{"compound": "Ti₃Zr₃VBi₂", "space_group": "P6̄2m", "method": "r²SCAN+SOC", "calculated energy band gap [eV]": 0.0}
{"compound": "MgGaF₅", "space_group": "C2/c", "method": "MACE-MPA-0 (machine-learned potential)", "cell volume per atom [Å³/atom]": 12}
{"compound": "C8H10", "space_group": "P21/c", "system": "at 4 GPa", "method": "r²SCAN+D3(BJ)", "cell volume per atom [Å³/atom]": 7, "observed": "C8H10 (P21/c) at ambient pressure: volume = 9.18 Å³/atom (160 K, diffraction)"}
{"compound": "Zr2Pt2Se5Te3", "space_group": "P3m1", "method": "rev-vdW-DF2", "cell volume per atom [Å³/atom]": 25}
{"compound": "SrMn2Al9", "space_group": "P6/mmm", "method": "r2SCAN", "a-axis length [Å]": 8.093, "lattice parameter c [Å]": 3.865, "D_calc [g/cc]": 3.336, "average nearest-neighbor distance ⟨d_NN⟩ [Å]": 2.551}
{"compound": "Cu₃Se₂", "space_group": "R32", "method": "SCAN", "calculated energy band gap [eV]": 0.0}
{"compound": "BaLaFeSnO6", "space_group": "Pc", "method": "r2SCAN", "remark": "not the ground state", "bulk modulus K [GPa]": 161}
{"compound": "TiPt₂S₅Se", "space_group": "Cm", "system": "+0.75% uniaxial strain parallel to [100]", "method": "rev-vdW-DF2", "strain-induced change in total energy [meV per atom]": 0.029, "axial stress under uniaxial loading (tensile positive) [GPa]": 0.194}
{"compound": "PtSCl₂", "space_group": "P1̄", "system": "-2.4% (100) biaxial strain", "method": "HSE06", "calculated energy band gap [eV]": 2.9}
{"compound": "Ba₆CdBiSb", "space_group": "P6̄", "method": "HSE06", "density of states N(E) averaged over approximately E_F ± 0.2 eV [states/eV per atom]": 0.396}
{"compound": "TaRhAl5", "space_group": "P4/mmm", "system": "on the lattice of ZrRhAl5", "method": "PBEsol", "C33 [GPa]": 193.7, "C44 [GPa]": 65.25, "Poisson's ratio (Voigt–Reuss–Hill average)": 0.278, "polycrystalline longitudinal elastic wave velocity v_l [km/s]": 5.655, "polycrystalline transverse sound velocity [km/s]": 3.134, "Debye temperature (elastic) [K]": 406.7}
{"compound": "Ti₂BAs", "space_group": "Cmcm", "method": "r²SCAN+SOC", "density of states N(E) averaged over approximately E_F ± 0.2 eV [states/eV per atom]": 0.431}
{"compound": "C₃H₅NS₂", "space_group": "P1̄", "method": "OFR2", "remark": "doubtful: it includes the strain energy of another functional's geometry", "formation enthalpy [eV per atom]": -0.1}
{"compound": "WIr₅", "space_group": "Amm2", "method": "LDA", "density of states N(E) averaged over approximately E_F ± 0.2 eV [states/eV per atom]": 0.797}
{"compound": "CaAl₂Te₄", "space_group": "I422", "method": "MS2", "electron effective mass m* [mₑ]": 0.29}
{"compound": "NpSb2", "space_group": "P4/nmm", "method": "PET-OMat-S (machine-learned potential)", "remark": "not the ground state", "formation enthalpy [eV per atom]": -0.2}